Simulation summary

When Ge9Si25P2 (Cm, #8) (dopants far apart) is calculated with DFT-LDA, the computed ε(lowest unoccupied) − ε(highest occupied) is 0.000 eV.
When a v_Ag^{×} center in Ta3Ag (Pm-3n, #223) (periodic cell with 32 atoms) is calculated with DFT (PBEsol), the mean radial shift ⟨Δr⟩ of the defect's first neighbours (negative if inward) is -0.091 Å and the maximum host-atom displacement is 0.103 Å.
We ran DFT (PBE) on an Al_Si center in GeSi2N4 (I-42d, #122) (1 out of 8) (remark: doubtful: it includes the strain energy of another functional's geometry) and found that its energy of substitution is 0.83 eV.
We ran DFT (PBEsol) on WMoSi2C4 (P3m1, #156) and found that its DOS within ~0.4 eV of EF is 0.383 states/eV per atom.
We ran r2SCAN meta-GGA on the (100) surface of MgZn2Te3 (Imm2) (8.7 Å film) and found that its electron affinity (EA) is 3.06 eV.
When As substituting for S in CuGaSTe (I212121) (1 in 8) is calculated with PBE+D3(BJ) (remark: doubtful: it includes the strain energy of another functional's geometry), the energy of substitution is 1.26 eV.
When a Zn_Mg center in magnesium silicon nitride (R-3m, #166) (1 out of 7) is calculated with r2SCAN meta-GGA, the lattice parameter a is 2.825 Å, the unit cell dimension c is 14.58 Å, the mean dopant-site bond length (CN = 6) is 2.164 Å and the ΔV_atom/V_atom is 0.350 %.
When Na3PN2O6 (010) (Imm2, #44) (15.7 Å thick film) is calculated with HSE06@PBE, the computed band-gap energy is 4.16 eV.
We ran SevenNet-0 (machine-learned potential) on CaMgNi4O8 (I-4, #82) and found that its V/N is 11.0 Å3/atom.
We ran DFT (PBEsol) on the (10-10) surface of CsCdBr3 (P63/mmc) (13.2 Å film) and found that its surface formation energy is 0.08 J m⁻².
We ran WC on a Bi_Sn center in KLiSnN2 (P-4m2, #115) (1 out of 6) and found that its computed max. energy gap near EF is 0.224 eV and its computed ε(lowest unoccupied) − ε(highest occupied) is 0.000 eV.
When an O_N center (next to 2 Hf and 4 Zr) in HfZr4N5 (I4/m, #87) (1 out of 20) is calculated with MACE-MPA-0 (machine-learned potential), the energy of substitution is -1.45 eV.
When BeZnO2 (Pmn2_1, #31) is calculated with DFT-LDA, the V/N is 8.7 Å3/atom.
When ZrTiCoSi2 (100) (I-4m2, #119) (5.6 Å thick film) is calculated with DFT (PBEsol), the surface formation energy is 2.03 J m⁻².
We ran DFT (PBE) on Na4B2O5 (C2/c, #15) and found that its lattice parameter a is 10.70 Å, its unit cell dimension b is 8.069 Å, its unit cell dimension c is 6.410 Å, its ρ is 2.474 g/cm3, its average nearest-neighbour interatomic distance is 1.737 Å and its conventional unit-cell parameter β is 110.0 °. Measurements on it find a = 10.618, b = 8.015, c = 6.287 Å (on the paper's own axes).
When a sheet of Sb2SeTe2 (Pm) (2 layers) is calculated with PBE+D3(BJ), the average nearest-neighbour interatomic distance is 2.938 Å, the thickness d from the bottommost to the topmost atom is 17.15 Å and the mean layer spacing is 9.845 Å.
When Y6Fe3Cu (P-3, #147) is calculated with DFT (PBE) (remark: doubtful: it includes the strain energy of another functional's geometry), the excess enthalpy over a mechanical mixture of P63/m Y3Cu2 and P63/m Y3Fe2 is 45.1 meV atom⁻¹.
When WMo2 (010) (Cmmm, #65) (6.6 Å thick film) is calculated with r2SCAN+rVV10, the DOS within ~0.2 eV of EF is 0.748 states/eV per atom.
We ran revPBE on Be2Zn3Se2Te3 (Cm, #8) and found that its CBM effective mass is 0.14 m₀.
We ran DFT (PBE) on PtNiCu2Al4 (Pmm2) and found that its lattice parameter a is 3.023 Å, its unit cell dimension b is 4.215 Å, its unit cell dimension c is 8.441 Å, its ρ is 7.547 g/cm3, its average nearest-neighbour interatomic distance is 2.549 Å and its mean separation ⟨d⟩ between nickel and its 14 closest neighbors is 2.751 Å.
We ran HSE06@PBE on the (11-20) surface of AgSbSeTe (P3m1) (4.2 Å film) and found that its electron affinity (EA) is 3.16 eV.
We ran DFT-LDA on CuSnO2 (P4mm) and found that its V/N is 14.8 Å3/atom.
We ran r2SCAN meta-GGA on InAl3As3Sb (Cm) (remark: doubtful: two programs disagree under PBEsol) and found that its V/N is 25.8 Å3/atom.
When Ge4InBiSb2Te10 (Pm, #6) is calculated with AM05 (remark: doubtful: it includes the strain energy of another functional's geometry), the excess enthalpy over a mechanical mixture of Cm Ge2BiSbTe5 and Cm Ge2InSbTe5 is 2.198 meV atom⁻¹.